Simulation summary

crystal; symmetry; method; remark; theoretical electronic band gap [eV]; measured
Rb2LiVO4; Cmc21; r²SCAN; -; 4.39; optical gap 3.8 eV (at an unstated temperature, by diffuse reflectance, on a polycrystalline sample)
cubic In2Sn2O7; Fd-3m, No. 227; HSE; -; 1.98; -
cubic In15AlN16; I-43m, No. 217; HSE; -; 0.73; -
monoclinic Cs9AsTe3; P2/m, No. 10; r2SCAN+rVV10; -; 0.42; -
monoclinic CsAc3SbAsTe2; P2/m, No. 10; HSE; -; 0.94; -
Sr7PbS8; P4/mmm; HSE; -; 2.93; -
monoclinic TiO2; C2/m, No. 12; HSE; -; 3.64; TiO2 (anatase, I41/amd): band gap 3.2 eV (bulk value)
K3BaSrBi3S8; R-3m; G0W0 with spin-orbit coupling; -; 2.19; -
SnNbO4; Cm; HSE; -; 1.90; -
monoclinic K3Cu3W2S7; P21, No. 4; r²SCAN; -; 0.10; -
monoclinic Ca6As2Se3; C2/m, No. 12; r²SCAN; -; 0.87; -
tetragonal BaZrP2; I4/mcm, No. 140; r²SCAN; -; 0.63; -
triclinic Zr2Si2Te4Se3; P-1, No. 2; HSE; -; 0.41; -
In3GaN4; P63mc; HSE06+D3; -; 1.25; -
monoclinic TlGaO2(OH)2; Cm, No. 8; r2SCAN+rVV10; -; 1.64; -
La2O2(O2); P3121; HSE; -; 5.29; -
orthorhombic LiMg2Hf2TaN6; Fddd, No. 70; an optimally tuned hybrid with spin-orbit coupling; -; 1.46; -
orthorhombic Hg2CdSe2S; Cmc21, No. 36; HSE06+D3; -; 0.67; -
cubic Li2NiGe; F-43m, No. 216; r2SCAN+rVV10; -; 0.00; -
YScO3; P63cm; HSE; -; 4.89; YScO3 (phase not stated): band gap 5.8 eV (film, co-sputtered on Ge)
monoclinic Ag8Cd3InCmSn3Te12S4; Pm, No. 6; HSE; -; 0.76; -
orthorhombic CsBa2Sr(CN2)(N3)F4; Cmme, No. 67; HSE; -; 4.00; -
orthorhombic Hf8Ge4Si6SbTe; Amm2, No. 38; r²SCAN; -; 0.00; -
monoclinic Pt3Rh6Se16; P2/m, No. 10; r2SCAN+rVV10; -; 0.00; -
rhombohedral RbLuO2; R-3m, No. 166; HSE; -; 5.04; -
monoclinic V2O5; C2/m, No. 12; DD-RSH-CAM; -; 3.32; V2O5 (Pmmn): band gap 2.1 eV
tetragonal Tl2InAlP4; I-4, No. 82; HSE; -; 1.12; -
ThCu2Si2; I4/mmm; r²SCAN; -; 0.00; -
orthorhombic Sb2SiO5; Cmc21, No. 36; HSEsol; -; 4.63; -
InN; F-43m; HSE; -; 0.47; band gap 0.61 eV (zincblende, direct)
orthorhombic AsS2; C2221, No. 20; G0W0 with spin-orbit coupling; -; 3.00; -
trigonal Li4Ho3ScTe8; P-3m1, No. 164; r2SCAN+rVV10; 4f levels left out; 1.04; -